Calculated properties

[PBEsol] ordered RbAlSe₁.₅S₀.₅ (P1, no. 1): cell volume per atom = 30.2 Å3/atom
[r2SCAN+D3(BJ)] Nb1 O6 Sn1 Ta1 (C2, no. 5): cell volume per atom = 12.8 Å3/atom
[PBEsol] Ni3 V2 (Cmcm, no. 63): cell volume per atom = 11.3 Å3/atom
[PBEsol] Au2 Bi1 Sr2 (P4/mbm, no. 127): cell volume per atom = 27.6 Å3/atom
[PBEsol] monoclinic wolframite-type CuWO₄ (P2/c, no. 13) (remark: not the ground state): cell volume per atom = 10.7 Å3/atom; vs experiment: CuWO4 (P-1): volume 11.02 Å³/atom (diffraction)
[rev-vdW-DF2] ordered Sn₀.₅Ge₀.₅Te (R3m, no. 160): cell volume per atom = 31.1 Å3/atom
[HSE06] Ag1 Al6 Ga4 Li6 Pd1 (P-62m, no. 189): cell volume per atom = 15.8 Å3/atom
[PET-OMat-S (machine-learned potential)] Ta3 Te4 (P6₃/m, no. 176): cell volume per atom = 26.4 Å3/atom